{"formula": "MgPd3Al9", "sg": "C2/m", "xc": "r2SCAN meta-GGA", "volume [Å3/atom]": 16.1}
{"formula": "HfTi3Nb", "sg": "P-1, triclinic", "xc": "r2SCAN meta-GGA", "volume [Å3/atom]": 18.5}
{"formula": "PtIn10S10", "sg": "Pbam, orthorhombic", "xc": "r2SCAN+rVV10", "volume [Å3/atom]": 24.0}
{"formula": "BaAu8Bi3", "sg": "P3m1, trigonal", "xc": "r2SCAN meta-GGA", "volume [Å3/atom]": 22.7}
{"formula": "Zr2Ni2Zn", "sg": "Immm, orthorhombic", "xc": "r2SCAN meta-GGA", "volume [Å3/atom]": 15.8}
{"formula": "NiRuAs4", "sg": "P2/m, monoclinic", "xc": "r2SCAN meta-GGA", "volume [Å3/atom]": 16.6}
{"formula": "Ti8Mo2Ir", "sg": "C2/m, monoclinic", "xc": "r2SCAN meta-GGA", "volume [Å3/atom]": 16.1}
{"formula": "C2H8CdN4O8Re2S2", "sg": "P21/c, monoclinic", "xc": "r2SCAN+rVV10", "volume [Å3/atom]": 12.3, "experiment": "volume 13.05 Å³/atom (292 K, diffraction)"}
{"formula": "Rb2LaSmO4", "sg": "P2/m, monoclinic", "xc": "r2SCAN meta-GGA", "volume [Å3/atom]": 19.0}
{"formula": "AgInAs2Se6", "sg": "P-31c, trigonal", "xc": "r2SCAN+rVV10", "volume [Å3/atom]": 25.5}
{"formula": "InCrSnCl6", "sg": "P312, trigonal", "xc": "r2SCAN+U+rVV10", "volume [Å3/atom]": 28.7}
{"formula": "Cs2RaP2O6", "sg": "R-3m, rhombohedral", "xc": "r2SCAN meta-GGA", "volume [Å3/atom]": 20.0}
{"formula": "BaFeAsO", "sg": "P4/nmm, tetragonal", "xc": "r2SCAN meta-GGA", "volume [Å3/atom]": 22.5}
{"formula": "C9H4N3OSTl", "sg": "P21/c, monoclinic", "xc": "r2SCAN+rVV10", "volume [Å3/atom]": 12.5}
{"formula": "Zr3FeB7", "sg": "Cmcm, orthorhombic", "xc": "r2SCAN meta-GGA", "volume [Å3/atom]": 10.0}
{"formula": "FrAmW2O8", "sg": "P-1, triclinic", "xc": "r2SCAN+U", "volume [Å3/atom]": 14.6}